1. ScZrN₂ in No. 166: r2SCAN meta-GGA calculated band-gap energy 0.0 eV
2. CeCuIn(11-21) in No. 189: r2SCAN meta-GGA surface energy 1.0 J/m²
3. ferric vanadate-I: r2SCAN+U mean atomic volume 13 Å³/atom; vs experiment: volume 12.85 Å³/atom (diffraction)
4. Ni3(BO3)2 in Pnnm: r2SCAN+U largest site-resolved magnetic moment 1.71 μ_B, magnetization 0.00 T, energy of the lowest non-ferromagnetic order relative to the ferromagnetic state -5 meV per magnetic atom
5. Y₃InS₆(1 1 0) in No. 36: r2SCAN+rVV10 surface energy 0.7 J/m²
6. Sr24Sb7(BO3)8As in P-3m1: r2SCANh calculated band-gap energy 3.1 eV
7. CdBe₄Te₅ in No. 82: r2SCAN meta-GGA r2SCAN-calculated ε_inf 7.13
8. lautite (CuAsS) in Pnma: r2SCAN+rVV10 elongation of the equilibrium crystal shape 1.04, flatness of the Wulff construction 1.08, Wulff area ratio A_{hkl}/A_total for the dominant form 19 %, weighted surface energy of the Wulff shape 0.629 J/m², formation energy of a 5-nanometer particle -0.142 eV atom⁻¹, sphericity Ψ of the equilibrium particle shape 0.96
9. distrontium cerate in No. 55: r2SCAN meta-GGA electron band mass 28.96 m_e
10. Ti₂SiN in No. 194: r2SCAN meta-GGA elastic shear modulus 122 GPa, Young's modulus 303 GPa
11. Ag₈Zn₃Sc₄VF₂₈ in No. 2: r2SCAN meta-GGA mean atomic volume 14 Å³/atom
12. Mg₆Sn₂Ge in No. 164: r2SCAN meta-GGA elastic shear modulus 39 GPa, Young's modulus 93 GPa